Na2FeC5N6H4O3 [No. 58], ε_biax = -3% in the (001) plane
functional: HSE06
computed lowest direct bandgap: 4.030 eV
direction-averaged hole mass m_h (harmonic mean): 4.270 m₀
lab value: unstrained Na2FeC5N6H4O3 (Pnnm): optical gap = 2.5 eV (single crystal, along c, 100 K, polarized absorption)

Sb3ScSe4Te2 [No. 8], uniaxial [010] strain of -1%
functional: revPBE0
computed lowest direct bandgap: 1.815 eV

Ba2BiO6Sb [No. 148], ε_biax = +0.5% in the (0001) plane
functional: GW (G0W0@HSE06)
computed lowest direct bandgap: 4.527 eV
median optical transition energy E_med: 9.207 eV

C6H6N4O2 [P-1], +2% biaxial strain in the (100) plane
functional: HISS
computed lowest direct bandgap: 4.701 eV

BiCl4Te2 [No. 2]
functional: rMGGAC
computed lowest direct bandgap: 1.480 eV

Ba3C3N3Rh [No. 176], uniaxial [11-20] strain of -1.6%
functional: HSE06
computed lowest direct bandgap: 1.622 eV

BiLi9Sb2 [No. 71], ε_biax = -0.75% in the (001) plane
functional: GW (G0W0@r2SCAN)
computed lowest direct bandgap: 1.305 eV

C38H22 [No. 14], 2 GPa
functional: HSE06+D3(BJ)
remark: doubtful: the cell isn't fully relaxed
computed lowest direct bandgap: 1.918 eV
direction-averaged hole mass m_h (harmonic mean): 2.485 m₀

Ba3GeO [No. 221]
functional: LC-ωPBE
computed lowest direct bandgap: 3.552 eV
lab value: Ba3GeO (Pnma): optical gap = 0.58 eV (at an unstated temperature, by diffuse reflectance, on a polycrystal)

zinc-blende Si0.5Ge0.5, uniaxial [001] strain of -1%
functional: PBE0
computed lowest direct bandgap: 3.347 eV

Zn2SeS [Pmc21]
functional: HSE06
computed lowest direct bandgap: 2.783 eV
direction-averaged hole mass m_h (harmonic mean): 0.460 m₀
median optical transition energy E_med: 7.162 eV

C8H9ClN2O3 [P-1]
functional: HSE06+D3
computed lowest direct bandgap: 4.357 eV

ordered Hf0.5Ti0.5O2 [No. 6], with the lattice vectors of HfZrO4
functional: GW (G0W0@PBE)
computed lowest direct bandgap: 3.881 eV

sodium pyrosilicate [No. 13], with the lattice vectors of Ag6Si2O7
functional: evGW0@r2SCAN
computed lowest direct bandgap: 6.331 eV

Be2HgSSe2 [No. 36]
functional: r2SCAN50
computed lowest direct bandgap: 5.432 eV

O6S2Ti [No. 164]
functional: r2SCAN+D3(BJ)
computed lowest direct bandgap: 2.342 eV